{"formula": "MgZrCo", "sg": "Cmcm, No. 63", "case": "pressure: 9 GPa", "xc": "LDA", "volume [Å^3/atom]": 16.1}
{"formula": "SbTlF6", "sg": "R-3, No. 148", "xc": "SevenNet-l3i5 (machine-learned potential)", "remark": "without LO-TO splitting", "maximum zone-center phonon frequency (no LO-TO splitting) [cm-1]": 596}
{"formula": "LiBa2NbO6", "sg": "Fm-3m, No. 225", "xc": "PBEsol", "longitudinal acoustic velocity (polycrystalline average) [km/s]": 4.687, "transverse sound velocity v_t of the polycrystalline aggregate [km/s]": 2.294, "Θ_D (elastic) [K]": 321.9}
{"formula": "Mg2SeTe", "sg": "R-3m", "case": "+1% uniaxial strain along [1-100], other dimensions held", "xc": "SOGGA11", "remark": "without LO-TO splitting", "maximum zone-center phonon frequency (no LO-TO splitting) [cm-1]": 312}
{"formula": "Pd3InCu2", "sg": "P-3m1, No. 164", "xc": "PBEsol", "elastic stiffness constant C33 [GPa]": 270.8, "elastic stiffness constant C44 [GPa]": 62.23, "direction-averaged Drude plasma frequency [eV]": 5.816, "Drude plasma frequency for light polarized in the basal plane [eV]": 5.764, "intraband plasma energy for polarisation parallel to the c axis [eV]": 5.918, "product of resistivity and electron mean free path, averaged over directions [10⁻¹⁶ Ω m²]": 10.07}
{"formula": "SiGe", "sg": "R3m, No. 160", "measured": "Si0.5Ge0.5 (diamond-type random alloy, Fd-3m): highest zone-centre phonon = 490 cm⁻¹ (film, 300 K, Raman scattering)", "xc": "r2SCAN", "remark": "without LO-TO splitting", "maximum zone-center phonon frequency (no LO-TO splitting) [cm-1]": 415}
{"formula": "Sc2Se2Te", "sg": "Immm, No. 71", "xc": "PBEsol", "volume [Å^3/atom]": 25.8}
{"formula": "Li2TlAsI6", "sg": "R-3", "case": "+2% uniaxial strain along [0001]", "xc": "LDA (VWN)", "calculated energy band gap [eV]": 1.98}
{"formula": "SnSi3", "sg": "P3m1, No. 156", "case": "(0001)-plane biaxial strain: -0.75%", "xc": "GFN1-xTB (tight binding)", "volume [Å^3/atom]": 23.9}
{"formula": "CaAg3Si2", "sg": "Cmmm, No. 65", "xc": "PET-OMAD-S (machine-learned potential)", "frequency of the lowest Γ-point optical mode (negative values denote imaginary frequencies) [cm-1]": 53.64}
{"formula": "CaNi4O8", "sg": "R-3m", "case": "+1% biaxial strain in the (0001) plane", "xc": "SevenNet-l3i5 (machine-learned potential)", "energy difference ΔE with respect to the unstrained lattice [meV/atom]": 1.579, "half-trace of the in-plane stress tensor (compression negative) [GPa]": 2.066}
{"formula": "BaAu5Zn", "sg": "I-4m2", "xc": "PBEsol", "volume [Å^3/atom]": 19.8}
{"formula": "Al4CO4", "sg": "Cmc21, No. 36", "case": "+1% biaxial (001) strain at constant perpendicular cell length", "xc": "r2SCAN", "energy difference ΔE with respect to the unstrained lattice [meV/atom]": 2.577, "half-trace of the in-plane stress tensor (compression negative) [GPa]": 3.277}
{"formula": "AlB2P2Sb", "sg": "P3m1, No. 156", "xc": "r2SCAN", "volume [Å^3/atom]": 16.8}
{"formula": "La4Se3O", "sg": "Pm-3m, No. 221", "xc": "PBEsol", "transverse sound velocity v_t of the polycrystalline aggregate [km/s]": 2.523, "Θ_D (elastic) [K]": 285.8}
{"formula": "K2LiGaF6", "sg": "Fm-3m, No. 225", "xc": "r2SCAN", "remark": "without LO-TO splitting", "maximum zone-center phonon frequency (no LO-TO splitting) [cm-1]": 542}
{"formula": "Cd3HgTe4", "sg": "R3m, No. 160", "measured": "Cd0.75Hg0.25Te (alloy, F-43m): optical gap = 1.15 eV (film, electrodeposited as x = 0.72, annealed at 300 C with Hg loss, optical absorption)", "xc": "HSE06", "calculated energy band gap [eV]": 0.91}
{"formula": "InMg5", "sg": "P4/mmm, No. 123", "xc": "HSE06", "compression modulus [GPa]": 38}
{"formula": "Ga5Al3TeSe7", "sg": "P3m1, No. 156", "case": "(0001)-plane biaxial strain: -1.5%", "xc": "r²SCAN+D3(BJ)", "remark": "without LO-TO splitting", "maximum zone-center phonon frequency (no LO-TO splitting) [cm-1]": 465}
{"formula": "MoCdInF6", "sg": "P312, No. 149", "xc": "vdW-DF-cx", "remark": "without LO-TO splitting", "maximum zone-center phonon frequency (no LO-TO splitting) [cm-1]": 464}
{"formula": "SiH4", "sg": "I-43m, No. 217", "xc": "HSE06+BSE", "binding energy E_b of the lowest-energy direct exciton [eV]": 1.940, "lowest optically allowed excitonic transition energy [eV]": 6.405, "n at 589 nm including e–h interaction": 1.716}
{"formula": "BeCu2GeS4", "sg": "I-42m, No. 121", "xc": "B1WC", "calculated energy band gap [eV]": 1.70}
{"formula": "BePb3STe3", "sg": "R3m, No. 160", "xc": "mBJ", "calculated energy band gap [eV]": 1.03}
{"formula": "CsCuI2", "sg": "P4/nmm, No. 129", "xc": "r²SCAN+D4", "CBM effective mass [m0]": 0.42}